Calculations on N substituting for O (next to 3 Al) in In2GaAlO6 [P-6m2] (1 in 18) with HSE06@PBE yield a calculated largest gap near EF of 2.676 eV, a calculated occupied-unoccupied gap of 2.676 eV, a M_tot per cell of 1 μ_B and a max. atomic spin moment ms of 0.292 μ_B. Calculations on the point defect Mn(Cd) in zincblende cadmium selenide [F-43m] (substituted fraction x = 1/16) with PBE (remark: doubtful) yield a calculated largest gap near EF of 0.595 eV. As measured, undoped CdSe (zincblende, F-43m) has a band gap of 1.7 eV (300 K). With HSE06@PBE, we obtain for MgBe3O4 [Cm] a calculated largest gap near EF of 7.291 eV and a calculated occupied-unoccupied gap of 7.291 eV. Calculations on As3Ga5P2 [Cm] with PBE0 yield a calculated largest gap near EF of 2.588 eV and a calculated occupied-unoccupied gap of 2.588 eV. When GaAs0.6P0.4 (alloy, F-43m) is measured, the band gap is 1.91 eV (300 K).